Computed values

At the GGA-PBEsol level, Cs2SnF6 (Fm-3m) shows an ε(0) of 7.2.

At the GGA-PBEsol level, MgNi2P (Pnma) (under uniaxial strain of +1% in the [001] direction) shows a lattice parameter a of 6.355 Å, a unit cell dimension b of 6.268 Å, a unit-cell edge length c of 5.020 Å, a ρ of 5.735 g/cm³, a nearest-neighbor distance averaged over all atoms of 2.321 Å and a minimum first-shell coordination distance d_min of Ni of 2.228 Å. In the lab, MgNi2P (Pnma) shows a = 6.477, b = 6.364, c = 5.001 Å (Guinier X-ray powder diffraction, on the paper's own axes).

At the GGA-PBEsol level, tungsten triselenide (WSe3) (P4/nmm) (remark: doubtful) shows an average DOS within approximately ±0.2 eV of the Fermi level of 0.304 states/eV per atom.

At the GGA-PBEsol level, Na2Mn3VO8 (R-3m) (at 4 GPa) shows an average DOS within approximately ±0.4 eV of the Fermi level of 0.503 states/eV per atom, a spin polarisation of the electronic states near the Fermi level of 0.02 % and a largest local spin magnetic moment μ_spin of 2.616 μB.

According to BLYP, LaSbRu2O6 (R3) has an average DOS within approximately ±0.2 eV of the Fermi level of 0.696 states/eV per atom.

At the r²SCAN level, SrTl (Pm-3m) shows an average DOS within approximately ±0.2 eV of the Fermi level of 0.525 states/eV per atom and an average Fermi velocity of 8.718 10⁵ m/s.

At the GGA-PBE level, α-lithia (biaxially strained by -2% in the (111) plane) shows a lowest ω_opt(Γ) (< 0 if imaginary) of 421.9 cm⁻¹.

According to GGA-PBEsol, GaAl5Sb6 (Pm) has a volume of 29.2 Å3/atom.

According to rev-vdW-DF2, zinc silicon nitride (ZnSiN2) (P-6m2) (at a pressure of 2 GPa) has a lattice parameter a of 3.170 Å, a unit-cell edge length c of 5.389 Å, a ρ of 4.301 g/cm³, a nearest-neighbor distance averaged over all atoms of 1.830 Å, a minimum first-shell coordination distance d_min of Si of 1.830 Å and a longest Si–X distance (X = first-shell neighbor) of 1.830 Å.

At the PBE+SOC level, tungsten digermanide (WGe2) (I4/mmm) (biaxially strained by +1% in the (100) plane) shows a calculated energy gap of 0.00 eV.

According to r²SCAN, Nb3Co3SnGeSi2 (Pm) (+2% uniaxial strain along [100]) has a volume of 15.6 Å3/atom.

At the revPBE level, a sheet of Ga2TeSe (biaxial strain ε_∥ = +3%) (remark: doubtful) shows an electron affinity χ of 4.62 eV.

At the PET-OMat-S (machine-learned potential) level, Si3Ge5 (Pmm2) shows a lowest ω_opt(Γ) (< 0 if imaginary) of 82.53 cm⁻¹.

At the rVV10 level, Sn4Si4Te9S3 (P1) (on the lattice of Sn4Ge4Te9S3) (remark: doubtful: the result may have an error that comes from the set-up or the analysis) shows an avg. 1NN shell distance (Si site) of 2.394 Å.

According to GGA-PBEsol, Cs2SnI6 (Fm-3m) (+1% uniaxial strain along [001]) has a strain-induced change in total energy of 0.032 meV/atom and a uniaxial stress (+ tensile, − compressive) of 0.051 GPa.

At the PET-MAD-S 1.6 (machine-learned potential) level, AlBSb2 (R3m) (under biaxial strain of +2.25% in the (0001) plane, other dimensions fixed) shows a strain-induced change in total energy of 10.46 meV/atom and an average in-plane stress (tensile positive) of 3.001 GPa.